First-principles data

[DFT-PBE] L10 NiFe (space group No. 123): density of states within about 0.2 eV of the Fermi energy = 0.633 states/eV per atom, average electron speed at the Fermi level = 4.852 10⁵ m/s, degree of spin polarisation around E_F = -51.35 %, highest spin magnetic moment among all atomic sites = 2.827 μ_B; vs observed: NiFe (alloy, Fm-3m): ordered moment 2.6 μB (for Fe, neutron diffuse scattering)
[PW91] CaNiZn (space group No. 74), at 3 GPa: density of states within about 0.2 eV of the Fermi energy = 0.616 states/eV per atom
[DFT-PBE] HfCoIr₂Si₄ (space group No. 6), +3% biaxial strain in the (001) plane, other dimensions held: density of states within about 0.2 eV of the Fermi energy = 0.347 states/eV per atom
[DFT (r2SCAN)] ZrTiCo₂Si₄ (space group No. 6), +3% biaxial strain in the (100) plane: density of states within about 0.2 eV of the Fermi energy = 0.515 states/eV per atom, energy relative to the unstrained structure = 22.50 meV atom⁻¹, mean in-plane stress σ_∥ (positive = tensile) = 8.473 GPa
[PW91] CaGaAl₂As (space group No. 156), -3% uniaxial strain along [0001]: density of states within about 0.2 eV of the Fermi energy = 0.222 states/eV per atom, energy relative to the unstrained structure = 4.832 meV atom⁻¹, σ_uniaxial (tensile > 0) = -2.200 GPa
[LAK] MoTiCN (space group No. 123): density of states within about 0.2 eV of the Fermi energy = 0.478 states/eV per atom, average electron speed at the Fermi level = 6.403 10⁵ m/s
[DFT-PBEsol] YRu₃Si₂ (space group No. 191), +1.5% biaxial strain in the (10-10) plane (remark: doubtful): density of states within about 0.2 eV of the Fermi energy = 0.839 states/eV per atom
[DFT-PBE] MgCu₂ (space group No. 139): density of states within about 0.2 eV of the Fermi energy = 0.315 states/eV per atom, average electron speed at the Fermi level = 10.52 10⁵ m/s
[DFT (LDA)] orthorhombic nickel germanide, +1.12% shear strain between [001] and [010] (remark: doubtful: the k-mesh, or the interpolation on it, may be too coarse): density of states within about 0.2 eV of the Fermi energy = 0.268 states/eV per atom
[DFT-PBE] tetragonal Mn₃Ga, +3% uniaxial strain along [100]: density of states within about 0.2 eV of the Fermi energy = 0.710 states/eV per atom, average electron speed at the Fermi level = 3.126 10⁵ m/s, degree of spin polarisation around E_F = -51.19 %, highest spin magnetic moment among all atomic sites = 3.161 μ_B; vs observed: unstrained Mn3Ga (I4/mmm): ordered moment 2 μB (powder, for Mn, neutron diffraction)
[DFT-PBEsol] WHfSe₂Te₂ (space group No. 187), +2% uniaxial strain along [11-20], other dimensions held: density of states within about 0.2 eV of the Fermi energy = 0.303 states/eV per atom
[DFT-PBEsol] CaZn₂BiSb (space group No. 47): density of states within about 0.2 eV of the Fermi energy = 0.398 states/eV per atom
[r²SCAN+D4] Ag4CuAl5 (space group P-6m2), +1.12% shear strain between [11-20] and [0001]: density of states within about 0.2 eV of the Fermi energy = 0.237 states/eV per atom
[rev-vdW-DF2] 1T-tungsten disulphide: density of states within about 0.2 eV of the Fermi energy = 0.374 states/eV per atom, average electron speed at the Fermi level = 4.432 10⁵ m/s, ΔE (vs. R3̄m phase) = 5.88 meV atom⁻¹
[RPBE] NbTi (space group No. 221), on the lattice of NbRu: density of states within about 0.2 eV of the Fermi energy = 1.666 states/eV per atom, average electron speed at the Fermi level = 4.476 10⁵ m/s
[DFT (r2SCAN)] Al₂Ta (space group No. 191): density of states within about 0.2 eV of the Fermi energy = 0.637 states/eV per atom, average electron speed at the Fermi level = 4.075 10⁵ m/s